Calculated properties

We ran MACE-MPA-0 (machine-learned potential) on CoCu2SiSe4 [I-42m, #121] (remark: not the ground state; without LO-TO splitting) and found that its highest zone-center phonon frequency is 349 cm⁻¹.

When ReRh2 [Immm, #71] is calculated with HSE06 (remark: without LO-TO splitting), the highest zone-center phonon frequency is 250 cm⁻¹.

We ran r2SCAN on AuCuGa2Te4 [I-42m, #121] (remark: without LO-TO splitting) and found that its highest zone-center phonon frequency is 216 cm⁻¹.

We ran PET-OMat-S (machine-learned potential) on LaHf2Ni [P4/mmm, #123] (remark: without LO-TO splitting) and found that its highest zone-center phonon frequency is 124 cm⁻¹.

We ran PBEsol on SrCa3Te2S2 [Cmmm] (remark: without LO-TO splitting) and found that its highest zone-center phonon frequency is 263 cm⁻¹.

When chalcopyrite CuInTe2 (-1.5% biaxial strain parallel to (110)) is calculated with r2SCAN (remark: without LO-TO splitting), the highest zone-center phonon frequency is 176 cm⁻¹.

We ran r2SCAN on InAl2P3 [I-4m2, #119] (remark: without LO-TO splitting) and found that its highest zone-center phonon frequency is 440 cm⁻¹.

We ran PBEsol on In3GaSb4 [P-43m] (remark: without LO-TO splitting) and found that its highest zone-center phonon frequency is 193 cm⁻¹.

When Ga2BP3 [Imm2, #44] is calculated with optB88-vdW (remark: without LO-TO splitting), the highest zone-center phonon frequency is 665 cm⁻¹.

When Ni2AgSb [Fm-3m] is calculated with HSE06 (remark: without LO-TO splitting), the highest zone-center phonon frequency is 194 cm⁻¹.

When Nb4GaC2P [P-6m2, #187] is calculated with PBEsol (remark: without LO-TO splitting), the highest zone-center phonon frequency is 638 cm⁻¹.

When In5P3AsSb [Cm] is calculated with r2SCAN (remark: without LO-TO splitting), the highest zone-center phonon frequency is 324 cm⁻¹.

We ran PBEsol on ordered Sc0.25In0.25Al0.5N [R-3m, #166] (at a pressure of 10 GPa) (remark: without LO-TO splitting) and found that its highest zone-center phonon frequency is 753 cm⁻¹.

When GaAl2P3 [I-4m2] (at 1 GPa) is calculated with PBEsol (remark: without LO-TO splitting), the highest zone-center phonon frequency is 453 cm⁻¹.

When ZrTe2 [P6_3mc, #186] is calculated with LDA (remark: without LO-TO splitting), the highest zone-center phonon frequency is 226 cm⁻¹.

We ran r2SCAN+rVV10 on VWSe2Te2 [P3m1, #156] (at the lattice parameters of TaWSe2Te2) (remark: without LO-TO splitting) and found that its highest zone-center phonon frequency is 323 cm⁻¹.

We ran PBEsol on ordered ZnGeP1.5Sb0.5 [C2, #5] (remark: without LO-TO splitting) and found that its highest zone-center phonon frequency is 366 cm⁻¹.

We ran PET-OMAD-S (machine-learned potential) on Ca3Zn2Ga [P4/mmm, #123] (remark: without LO-TO splitting) and found that its highest zone-center phonon frequency is 179 cm⁻¹.

We ran GFN1-xTB (tight binding) on ordered Ga0.25Al0.75As0.75Sb0.25 [P3m1, #156] (under biaxial strain of +2.4% in the (0001) plane, other dimensions fixed) (remark: without LO-TO splitting) and found that its highest zone-center phonon frequency is 366 cm⁻¹.

We ran GFN1-xTB (tight binding) on SnGe6C [P3m1] (remark: without LO-TO splitting) and found that its highest zone-center phonon frequency is 510 cm⁻¹.

When AgAlO2 [Pna2_1, #33] (+2.4% [001]/[010] shear strain) is calculated with PBEsol (remark: without LO-TO splitting), the highest zone-center phonon frequency is 846 cm⁻¹. Measurements on unstrained AgAlO2 (3-layer polytype, R-3m) find a highest zone-centre phonon of 711 cm⁻¹ (powder, Raman).

When Pb4ZnS4Se [R3m, #160] is calculated with SevenNet-l3i5 (machine-learned potential) (remark: without LO-TO splitting), the highest zone-center phonon frequency is 238 cm⁻¹.

When MgSc2Pd3 [P4/mmm] is calculated with PBEsol (remark: without LO-TO splitting), the highest zone-center phonon frequency is 284 cm⁻¹.

When 3R-WS2 [R3m, #160] (at a pressure of 0.5 GPa) is calculated with r2SCAN+D3(BJ) (remark: without LO-TO splitting), the highest zone-center phonon frequency is 439 cm⁻¹. When WS2 (P63/mmc) at ambient pressure is measured, the highest zone-centre phonon is 438.3 cm⁻¹ (powder, 300 K, infrared reflectance).

We ran r2SCAN on MoPt2 [Immm, #71] (-1.6% biaxial strain parallel to (100)) (remark: without LO-TO splitting) and found that its highest zone-center phonon frequency is 196 cm⁻¹.

We ran HSE06 on Li2TaBiO6 [R3, #146] (remark: without LO-TO splitting) and found that its highest zone-center phonon frequency is 821 cm⁻¹.

We ran PET-MAD-S 1.6 (machine-learned potential) on La3Y3Bi3Te2Se [Cm, #8] (at a pressure of 3 GPa) (remark: without LO-TO splitting) and found that its highest zone-center phonon frequency is 160 cm⁻¹.

We ran rVV10 on BiSbSSe2 [P3m1] (remark: without LO-TO splitting) and found that its highest zone-center phonon frequency is 211 cm⁻¹.

When Ga2Se2Te [I4_1md, #109] is calculated with PBEsol+SOC (remark: without LO-TO splitting), the highest zone-center phonon frequency is 282 cm⁻¹.

We ran PET-OMat-S (machine-learned potential) on SrCa2Au [P4mm, #99] (remark: without LO-TO splitting) and found that its highest zone-center phonon frequency is 155 cm⁻¹.

When NaGdSe2 [R-3m] is calculated with PBEsol0 (remark: without LO-TO splitting), the highest zone-center phonon frequency is 191 cm⁻¹.

We ran PET-MAD-S 1.6 (machine-learned potential) on MgHg3S4 [P-4m2] (remark: without LO-TO splitting) and found that its highest zone-center phonon frequency is 346 cm⁻¹.